Calculated properties

Task: estimate the DFT-HSE06 result for a neutral N interstitial in Y2Pt8P in Cm (33-atom cell, from the pure elements) (remark: doubtful: it includes the strain energy of another functional's geometry).
Answer: formation energy 1.68 eV

Task: estimate the r²SCAN+SOC result for a neutral H interstitial in SnSTe in C2 (24-atom cell).
Answer: density of states N(E) averaged over approximately EF ± 0.4 eV 0.213 states/eV per atom

Task: estimate the MS-B86bl result for AuNiSb(110) in #216 (6.4 Å thick layer).
Answer: work function Φ 4.61 eV

Q: What does PET-MAD-S 1.6 (machine-learned potential) give for a neutral Mo-on-W antisite defect in TaW2Mo5 in #139 (supercell size: 32 atoms, reference: pure elements)?
A: The formation energy is 0.02 eV.

Task: estimate the HSEsol result for Ni at the Cu position in LaCuZnGa2 in #119 (1 out of 5).
Answer: density of states N(E) averaged over approximately EF ± 0.4 eV 0.364 states/eV per atom

Q: What does DFT (LDA) give for a neutral As-on-P antisite defect (site 3 of 3) in Ga6AlP3As4 in #44 (supercell size: 28 atoms, reference: pure elements) (remark: doubtful: it includes the strain energy of another functional's geometry)?
A: The formation energy is 0.13 eV.

Task: estimate the DFT-HSE06 result for Ta5Nb2(001) in #139 (11.5 Å thick layer) (remark: doubtful: it includes the strain energy of another functional's geometry).
Answer: surface energy 2.41 J/m2

Q: What does r²SCAN+D3(BJ)+SOC give for Cl at the S position in SnSSe in #216 (1 out of 16) (remark: doubtful: it includes the strain energy of another functional's geometry)?
A: The ΔE_sub is -0.69 eV.

Q: What does DFT-HSE06 give for Gd at the Y position (site 2 of 2) in Y6As5S in #12 (1 out of 18) (remark: doubtful: it includes the strain energy of another functional's geometry)?
A: The ΔE_sub is 0.20 eV.

Task: estimate the DFT-HSE06 result for GaB2P3 in #156.
Answer: theoretical largest energy gap near the Fermi level 0.516 eV and theoretical gap between the highest occupied and lowest unoccupied levels 0.516 eV

Task: estimate the DFT-HSE06 result for Ti5V7(10-10) in #164 (12.9 Å thick layer).
Answer: density of states N(E) averaged over approximately EF ± 0.2 eV 0.992 states/eV per atom

Q: What does WC give for the (010) surface of Y2ScAlO6 in P21/c (5.5 Å film) (remark: doubtful: it includes the strain energy of another functional's geometry)?
A: The surface energy is 1.53 J/m2.

Q: What does DFT-PBEsol give for BaCa3Sr2Fe2O12 in #81?
A: The theoretical E_gap is 0.00 eV.

Q: What does MACE-MPA-0 (machine-learned potential) give for C at the N position in eta-Ti3N2 (1 out of 14)?
A: The ΔE_sub is 1.82 eV.

Task: estimate the MS-PBEl result for Fe2Pt3 in #43.
Answer: density of states N(E) averaged over approximately EF ± 0.2 eV 0.661 states/eV per atom, spin polarization around the Fermi energy -43.91 % and max. atomic spin moment ms 3.194 Bohr magnetons

Q: What does DFT (LDA) give for HfZrAsP(11-20) in #160 (3.7 Å thick layer)?
A: The density of states N(E) averaged over approximately EF ± 0.2 eV is 0.615 states/eV per atom.

Task: estimate the vdW-DF3-opt1 result for the (110) surface of ScHfZnIn in P4mm (8.9 Å film).
Answer: work function Φ 3.90 eV

Task: estimate the SevenNet-0 (machine-learned potential) result for HfTiNbN3 in #156 (remark: without LO-TO splitting).
Answer: ω_max(Γ) 564 cm⁻¹

Task: estimate the DFT-r2SCAN result for S substituting for N in Ti3Ga2N in P4132 (1 in 4).
Answer: unit cell dimension a 6.939 Å, mean dopant-site bond length (CN = 6) 2.334 Å and relative change in volume per atom 4.662 %

Task: estimate the PET-OMat-S (machine-learned potential) result for LaPdCuSn2(010) in #11 (13.4 Å thick layer).
Answer: surface energy 0.86 J/m2

Q: What does r²SCAN+rVV10 give for Se at the P position in Cd2Si2PAs3 in #5 (1 out of 4)?
A: The theoretical largest energy gap near the Fermi level is 1.056 eV and the theoretical gap between the highest occupied and lowest unoccupied levels is 0.000 eV.

Q: What does DFT-r2SCAN give for SrCu3Si2 in #194?
A: The unit cell dimension a is 4.030 Å and the c-axis lattice parameter is 14.38 Å.

Task: estimate the DFT-PBEsol result for a neutral vacancy on the Hf sublattice (next to 3 C and 3 N) in Hf6C3N2O in #2 (supercell size: 36 atoms, reference: pure elements).
Answer: formation energy 4.95 eV

Task: estimate the BLYP result for a (001) slab of manganese ditelluride (MnTe2) in #205 (12.6 Å thick layer) (remark: doubtful: it includes the strain energy of another functional's geometry).
Answer: surface energy -0.20 J/m2

Task: estimate the DFT (LDA) result for Sb substituting for Te (site 1 of 2) in YSc2In3Te6 in C2/m (1 in 18) (remark: doubtful: it includes the strain energy of another functional's geometry).
Answer: ΔE_sub 0.83 eV

As measured, LaGaO3 (Pnma) has a volume of 11.78 Å³/atom (diffraction).
Task: estimate the SevenNet-l3i5 (machine-learned potential) result for lanthanum gallate (LaGaO3) in #74.
Answer: cell volume per atom 12.2 Å3/atom

Q: What does HISS give for TiPt3(100) in #139 (7.8 Å thick layer)?
A: The theoretical E_gap is 0.00 eV.

Q: What does DFT (LDA) give for Ga at the Au position (next to 10 Au and 2 Sn) in Au5Sn in #155 (20% Ga-doped)?
A: The density of states N(E) averaged over approximately EF ± 0.4 eV is 0.311 states/eV per atom.

Q: What does WC give for Ir at the Pt position in Cr3Si-type Mo3Pt (25% Ir-doped) (remark: doubtful)?
A: The density of states N(E) averaged over approximately EF ± 0.4 eV is 1.040 states/eV per atom.

Task: estimate the DFT-r2SCAN result for Si substituting for As in Ba4AsSe2Cl in P2/m (1 in 4).
Answer: theoretical largest energy gap near the Fermi level 0.323 eV and theoretical gap between the highest occupied and lowest unoccupied levels 0.323 eV

Task: estimate the DFT-PBEsol result for a (100) film of Ba2MgF6 (about 8 Å thick (on the ordered crystal's own axes), with Cl for the outermost F).
Answer: CBM depth below vacuum 1.92 eV

Task: estimate the PBEsol+DMFT result for Ti4MoCu3 in #123.
Answer: long-time d-shell moment in the paramagnet (maximum over sites) 0.607 Bohr magnetons and largest instantaneous d-shell moment m_inst 1.747 Bohr magnetons